Computed values

Task: estimate the PET-OMAD-S (machine-learned potential) result for the (110) surface of Hf4MoPd3 (P4/mmm) (6.9 Å film).
Answer: surface energy σ 1.78 J m⁻²

Q: What does SevenNet-0 (machine-learned potential) give for ordered In0.5Ga0.5Bi (C2/m, no. 12)?
A: The GH is 6.85 GPa, the E_Hill is 19.27 GPa, the Voigt-Reuss-Hill Poisson ratio ν_VRH is 0.406, the speed of sound (longitudinal, polycrystalline) is 2.249 km/s, the speed of sound (shear waves, polycrystal) is 0.895 km/s and the θD^el is 98.00 K.

Task: estimate the r2SCAN meta-GGA result for the (110) surface plane of Au5Cu3 (P4/mmm, no. 123) (10.0 Å film).
Answer: electronic density of states near the Fermi level (within about 0.2 eV) 0.269 states/eV per atom

Task: estimate the DFT (PBEsol) result for a neutral Ga vacancy (site 3 of 4) in InGa2P3 (P3m1) (36-atom cell) (remark: doubtful: the moment doesn't fit the electron count, so bands are partly filled on this k-mesh).
Answer: computed energy gap between occupied and unoccupied states 0.000 eV

As measured, bulk NbNi2Al (Fm-3m) has a band gap of 0 eV (a metal, no gap).
Task: estimate the HISS result for the (110) surface of NbNi2Al (P4/mmm) (17.6 Å film).
Answer: computed band gap 0.00 eV

Task: estimate the r2SCAN meta-GGA result for the (11-20) surface plane of Ru5Pt (P-6m2, no. 187) (5.4 Å film).
Answer: electronic density of states near the Fermi level (within about 0.2 eV) 1.342 states/eV per atom

Q: What does PET-OMat-S (machine-learned potential) give for Ni4TiSi3 (Cmm2)?
A: The V/N is 12.0 Å³ per atom.

Task: estimate the HISS result for the (100) surface plane of Fr2AgAuCl6 (I4/mmm, no. 139) (7.2 Å film).
Answer: computed smallest valence-to-conduction band gap at the same k-point 3.138 eV

Task: estimate the PET-OMat-S (machine-learned potential) result for the neutral Cu vacancy (11-fold site) in Cu5SnAs (P4/mmm, no. 123) (28-atom cell, from the pure elements).
Answer: E_form 0.01 eV

Task: estimate the HSE06 hybrid DFT result for NiAs-type NiPo.
Answer: computed band gap 0.00 eV

Task: estimate the HSE06 hybrid DFT result for a (010) film of GdSi (about 8 Å thick).
Answer: work function Φ 3.24 eV

Q: What does HSE06 hybrid DFT give for a W atom occupying a Pt lattice site in orthorhombic PtSi (Pnma, no. 62) (1 in 16)?
A: The substitutional energy is 1.54 eV.

Q: What does HSE06 hybrid DFT give for the neutral C vacancy in Zr3C2 (R-3m, no. 166) (35-atom cell)?
A: The electronic density of states near the Fermi level (within about 0.4 eV) is 0.427 states/eV per atom.

Task: estimate the r2SCAN meta-GGA result for a Cr atom occupying a Ru lattice site in Ru2B3 (P6_3/mmc, no. 194) (1 in 16).
Answer: electronic density of states near the Fermi level (within about 0.4 eV) 0.214 states/eV per atom

Q: What does PET-OMat-S (machine-learned potential) give for Pb2Sn2SeTe3 (R3m, no. 160)?
A: The bulk modulus K is 28 GPa.

Q: What does DFT-LDA give for a Sb atom occupying a vanadium lattice site (next to 1 S and 5 Se) in Mo2V2S5Se3 (Pm, no. 6) (1 in 4) (remark: doubtful)?
A: The M_tot per cell is 0.005 Bohr magnetons.

Q: What does rVV10 give for Hf2ZrSnS8 (C2/m) (remark: without LO-TO splitting)?
A: The highest phonon wavenumber at q = 0 (without LO–TO splitting) is 320 1/cm.

Q: What does DFT (PBEsol) give for Re substituting for Ni in L12 MnNi3 (Pm-3m) (1 in 24) (remark: doubtful)?
A: The electronic density of states near the Fermi level (within about 0.4 eV) is 1.065 states/eV per atom, the spin polarization near the Fermi level is 14.63 %, the M_tot per cell is 33.5 Bohr magnetons and the largest atomic spin magnetic moment is 3.058 Bohr magnetons.

Task: estimate the HSEsol result for a (110) film of SrTcO3 (about 10 Å thick (on the ordered crystal's own axes)).
Answer: computed smallest valence-to-conduction band gap at the same k-point 1.828 eV

Task: estimate the MACE-MPA-0 (machine-learned potential) result for the neutral Hf vacancy in Hf2CoAl3 (P6_3/mmc, no. 194) (36-atom cell, from the pure elements).
Answer: E_form 2.63 eV

Task: estimate the r2SCAN meta-GGA result for Ta3Mo5 (Im-3m, no. 229).
Answer: bulk modulus K 249 GPa

Task: estimate the SCAN result for the (11-20) surface plane of RaCa2As2 (P-3m1, no. 164) (9.7 Å film).
Answer: E_vac − E_CBM 2.38 eV

Q: What does BEEF-vdW give for InGa3AsSb3 (Cm, no. 8) (remark: doubtful: it includes the strain energy of another functional's geometry)?
A: The ΔEf is 0.06 eV/atom.

Task: estimate the PET-MAD-S 1.6 (machine-learned potential) result for Y5CuGa4 (P4/mmm, no. 123).
Answer: V/N 22.3 Å³ per atom

Task: estimate the HSE06 hybrid DFT result for a neutral Hf antisite on the Ni site (site 2 of 3) in CaHf2Ni9 (R-3m, no. 166) (36-atom cell).
Answer: electronic density of states near the Fermi level (within about 0.4 eV) 0.413 states/eV per atom, spin polarization near the Fermi level -5.04 %, M_tot per cell 6.514 Bohr magnetons and largest atomic spin magnetic moment 0.883 Bohr magnetons

Q: What does HSE06 hybrid DFT give for a neutral Cu vacancy (site 1 of 2) in RbCuCl3 (C2/c) (40-atom cell)?
A: The computed widest DOS gap near the Fermi level EF is 0.942 eV, the computed energy gap between occupied and unoccupied states is 0.942 eV, the M_tot per cell is 5 Bohr magnetons and the largest atomic spin magnetic moment is 0.656 Bohr magnetons.

Q: What does DFT-LDA give for TiNb6Ga (Amm2, no. 38)?
A: The electronic density of states near the Fermi level (within about 0.4 eV) is 1.042 states/eV per atom.

Experiment gives KPb2C2O6F (P63/mmc) a = 5.3, c = 13.93 Å (296 K, diffraction) and a density of 5.807 g/cm³ (X-ray density).
Task: estimate the HSE06+D3 result for KPb2C2O6F (P6_3/mmc, no. 194).
Answer: lattice parameter along the a axis 5.296 Å, unit-cell edge length c 14.08 Å, ρ_calc 5.755 g/cm³, mean NN distance 1.664 Å and average interlayer spacing 7.039 Å

Task: estimate the vdW-DF-cx result for the (11-20) surface plane of RbFeO6I (P312, no. 149) (5.0 Å film).
Answer: net magnetic moment μ 0.44 μB per atom

Task: estimate the DFT (PBEsol) result for Ti6P2O (C2/m, no. 12).
Answer: V/N 13.4 Å³ per atom

Q: What does DFT (PBEsol) give for La3AuGa3Ge2 (P-62m, no. 189) (remark: without LO-TO splitting)?
A: The highest phonon wavenumber at q = 0 (without LO–TO splitting) is 195 1/cm.

Task: estimate the WC result for a Sc atom occupying a Mg lattice site in Rb2NaMgF6 (Fm-3m, no. 225) (1 in 4) (remark: doubtful: it includes the strain energy of another functional's geometry).
Answer: substitutional energy -6.20 eV